Q: What does MS2 give for gadolinium dodecaboride (GdB12) (Fm-3m, cubic)?
A: The electronic density of states near the Fermi level (within about 0.4 eV) is 0.078 states/eV per atom, the degree of spin polarisation around E_F is -10.59 % and the highest spin magnetic moment among all atomic sites is 6.798 Bohr magnetons.

Q: What does DFT (LDA) give for TiTaSi4 (P21/m, monoclinic) (P21/m configuration, 33% heteroatomic pairs)?
A: The electronic density of states near the Fermi level (within about 0.4 eV) is 0.399 states/eV per atom and the energy relative to the P21/m ordering with 67% unlike pairs is 0.142 meV atom⁻¹.

Q: What does DFT (PBE) give for WMoTe4 (Pm) (-3% biaxial strain in the (001) plane)?
A: The electronic density of states near the Fermi level (within about 0.4 eV) is 0.308 states/eV per atom.

Q: What does DFT (PBEsol) give for Co3Ni3Sn4S4 (Cm) (+0.8% biaxial strain in the (001) plane)?
A: The electronic density of states near the Fermi level (within about 0.4 eV) is 0.640 states/eV per atom, the total energy per atom referenced to zero strain is 1.045 meV atom⁻¹ and the average in-plane stress (tensile positive) is 1.339 GPa.

Q: What does DFT (PBEsol) give for AlGaNAs (Pm, monoclinic)?
A: The electronic density of states near the Fermi level (within about 0.4 eV) is 0.123 states/eV per atom and the energy relative to the Cm ordering with 67% unlike pairs is -28.26 meV atom⁻¹.

Q: What does DFT (PBE) give for ZrTaNb4N6 (P3m1, trigonal) ((0001) plane strained biaxially by +1.5%, remaining dimensions unchanged)?
A: The electronic density of states near the Fermi level (within about 0.4 eV) is 0.264 states/eV per atom.

Measurements on La2NiO4 (Cmce) find an ordered moment of 1.7 μB (for Ni, roughly, by neutron diffraction).
Task: estimate the DFT (PBE) result for La2NiO4 (Cmce, orthorhombic) (remark: not the ground state).
Answer: electronic density of states near the Fermi level (within about 0.4 eV) 0.256 states/eV per atom, degree of spin polarisation around E_F -47.26 % and highest spin magnetic moment among all atomic sites 1.022 Bohr magnetons

Q: What does DFT (PBEsol) give for Ta7WC6Si2 (Cm) (-0.8% uniaxial strain along [001])?
A: The electronic density of states near the Fermi level (within about 0.4 eV) is 0.378 states/eV per atom.